When ordered Ga0.5Al0.5N in P3m1 is calculated with r²SCAN, the a is 3.147 Å, the c is 15.27 Å, the ρ_calc is 4.745 g cm⁻³, the mean NN distance is 1.909 Å, the smallest first-neighbour distance of aluminum is 1.892 Å and the distance from Al to its farthest first-shell neighbor is 1.908 Å.
When Ga6AlAs7 in R3m (+3% uniaxial strain along [1-100], other dimensions held) is calculated with GGA-PBEsol (remark: doubtful: the gap is so narrow that the bands may be inverted), the harmonic mean of the directional hole effective masses is 0.052 m0.
When hafnium germanate in P4/mmm is calculated with GGA-PBEsol, the average volume per atom is 9.9 Å3/atom. Experiment gives HfGeO4 (I41/a) a volume of 10.34 Å³/atom (diffraction).
When PdAu4Cu3Sn4 in C2/m (+1.6% uniaxial strain along [010]) is calculated with GGA-PBE, the computed electronic band gap is 0.00 eV.
We ran PET-MAD-S 1.6 (machine-learned potential) on W3MoGeSi7 in Pmm2 and found that its average volume per atom is 13.5 Å3/atom.
We ran HSE06@PBE on ordered Ta1.5Nb0.5O5 in Pm (at 10 GPa) and found that its computed electronic band gap is 3.97 eV.
We ran HSE on Ga3P2As in P3m1 and found that its computed E_g (direct) is 1.880 eV.
When cadmium chloride in R-3m is calculated with PBE+D3(BJ), the ρ_calc is 4.082 g cm⁻³, the mean NN distance is 2.648 Å, the a is 3.848 Å, the c is 17.45 Å and the average distance from the Cl site to its 3 nearest neighbors is 2.648 Å. Measurements on CdCl2 (R-3m) find a density of 4.08 g/cm³ and a = 3.846, c = 17.479 Å.
We ran GGA-PBEsol on Ti4In2CN in P-3m1 and found that its average volume per atom is 14.4 Å3/atom.
We ran GGA-PBEsol on TiTaN2 in P-3m1 (at 15 GPa) and found that its density of states within about 0.2 eV of the Fermi energy is 0.519 states/eV per atom and its average band velocity magnitude at E_F is 3.704 10⁵ m/s.
When HfSnO4 in Cmmm (+0.8% biaxial strain in the (100) plane) is calculated with DFT-LDA, the computed E_g (direct) is 2.401 eV.
When ordered Ge0.5Si0.5C in P3m1 (+2% biaxial strain in the (0001) plane) is calculated with DFT-LDA, the total energy per atom referenced to zero strain is 14.55 meV atom⁻¹ and the average in-plane stress (σ_xx + σ_yy)/2 (tensile > 0) is 10.16 GPa.